Calculated properties

At the DFT (PBEsol) level, Li₂NiAlO₄ (space group C2/m) (-1.5% isotropic strain within the (001) plane) shows a mean atomic volume of 8 Å^3/atom.
At the DFT (PBE) level, an ultrathin sheet of Zn₂NBr (isotropic in-plane strain of -2%) shows a lowest optical phonon frequency at Γ (imaginary shown as negative) of 65.29 1/cm.
According to Tersoff (force field), ordered Si₀.₅Ge₀.₅ (space group I4̄m2) (uniaxially strained by +3% along [110], zero transverse strain) (remark: without LO-TO splitting) has a highest-frequency Γ mode without LO–TO splitting of 488 1/cm. Measurements on Si0.5Ge0.5 (diamond-type random alloy, Fd-3m) find a highest zone-centre phonon of 490 cm⁻¹ (film, 300 K, Raman scattering).
According to r2SCAN meta-GGA, ordered Cd₀.₆₂₅Hg₀.₃₇₅Te (space group Pm) (Pm ordering, 46% unlike pairs) has an E_rel (reference: Pm ordering, 33% unlike pairs) of 0.594 meV per atom.
At the PET-OMAD-S (machine-learned potential) level, Ti₂MoPtSi₄ (space group Pm) shows a mean atomic volume of 14 Å^3/atom.
At the PBE+D3(BJ) level, Hf3ZrS8 (space group C2/m) shows a length of lattice vector a of 13.08 Å, a lattice constant b of 3.614 Å, a c-axis lattice parameter of 12.51 Å, a theoretical density of 5.643 g/cm^3, an average nearest-neighbor distance ⟨dNN⟩ of 2.542 Å and a conventional unit cell angle β of 118.5 degrees.
At the DFT (PBE) level, Hf₂Ta₃V₂C₇ (space group R3m) (+1.2% isotropic strain within the (0001) plane) shows a density of electronic states g(E) within roughly 0.4 eV on either side of the Fermi level of 0.342 states/eV per atom.
At the PET-OMAD-S+D3(BJ) (machine-learned potential) level, Y₂ScAlN₄ (space group P2/m) shows an enthalpy of formation of -1.8 eV per atom.
According to RPBE, Al2O2Se (space group I4/mmm) has an enthalpy of formation of -1.6 eV per atom.
According to DFT (PBE), W₅Mo₂C₇ (space group Cm) has an enthalpy of formation of -0.2 eV per atom.
According to PBE+D3(BJ), chalcopyrite cadmium silicon diarsenide (space group I4̄2d) (+4.5% (001) biaxial strain, out-of-plane dimension fixed) (remark: without LO-TO splitting) has a highest-frequency Γ mode without LO–TO splitting of 348 1/cm.
At the r2SCAN meta-GGA level, L12 NiAu₃ shows a mean atomic volume of 16 Å^3/atom.
At the CHGNet 0.3.0 (machine-learned potential) level, SnGe₂SiO₈ (space group P1̄) (-1% isotropic strain within the (001) plane) shows an E_strain of 1.956 meV per atom and an avg. in-plane stress (+ = tension) of -3.214 GPa.
At the DFT-LDA level, BaCdAsF (space group P4/nmm) shows a lowest optical phonon frequency at Γ (imaginary shown as negative) of 62.95 1/cm.
At the DFT (PBE) level, Hf₃Si₃N₈ (space group R3) (using the Ge₃Si₃N₈ cell parameters) shows a calculated VBM–CBM gap of 2.4 eV.
According to HSE06@PBE, Bi₅SbSe₂Te₇ (space group P3m1) (+0.5% isotropic strain within the (0001) plane) has a calculated VBM–CBM gap of 0.3 eV.
At the AM05 level, ThNi4Al8 (space group I4/mmm) shows a calculated VBM–CBM gap of 0.0 eV.
According to DFT (PBEsol), Pt₂Ni₂GeSi₃ (space group Pm) (+0.8% isotropic strain within the (001) plane) has a length of lattice vector a of 5.394 Å, a lattice constant b of 3.533 Å, a c-axis lattice parameter of 5.799 Å, a theoretical density of 9.985 g/cm^3, an average nearest-neighbor distance ⟨dNN⟩ of 2.336 Å and a shortest center-to-vertex distance in the Pt coordination polyhedron of 2.412 Å.
At the PBE+U level, Mn₃Pd₄O₆F₆ (space group I4̄3m) shows a length of lattice vector a of 8.365 Å.
At the DFT (PBEsol) level, PdPb2 (space group I4/mcm) (+0.5% biaxial strain in the (001) plane) shows a density of electronic states g(E) within roughly 0.2 eV on either side of the Fermi level of 0.484 states/eV per atom, an E_strain of 0.426 meV per atom and an avg. in-plane stress (+ = tension) of 0.632 GPa.
At the DFT (PBE) level, Ba₂ZrTiO₆ (space group Amm2) (+3% isotropic strain within the (001) plane) shows an electron band mass of 1.64 mₑ.
According to DFT-LDA, YSc₅GaN₇ (space group Cm) (remark: doubtful: it includes the strain energy of another functional's geometry) has an enthalpy of formation of -2.0 eV per atom.
According to DFT (PBEsol), tetragonal strontium magnesium tungstate has a length of lattice vector a of 5.556 Å, a c-axis lattice parameter of 7.970 Å, a theoretical density of 6.472 g/cm^3 and an average nearest-neighbor distance ⟨dNN⟩ of 2.070 Å. When it is measured, a = 5.585, c = 7.946 Å (powder X-ray diffraction).
According to DFT (PBE), BIn₂N₃ (space group P3m1) has an electron band mass of 0.08 mₑ.